Ag₂ZnSiSeS₃ [P1, triclinic]
functional: DFT (r2SCAN)
formation energy from the elements: -0.6 eV/atom

BiTaO₄ [I4₁/a, tetragonal]
functional: r2SCAN+rVV10
cell volume per atom: 13 Å³/atom
experiment: BiTaO4 (Pnna): volume = 13.72 Å³/atom (diffraction)

RuNi₃ [I4/mmm, tetragonal]
functional: r2SCAN+rVV10
cell volume per atom: 11 Å³/atom

HfSi₃C₄ [P4̄m2, tetragonal]
functional: DFT (PBEsol)
remark: doubtful
orientationally averaged electronic relative permittivity εr,∞: 9.728
static refractive index n(0) averaged over directions: 3.119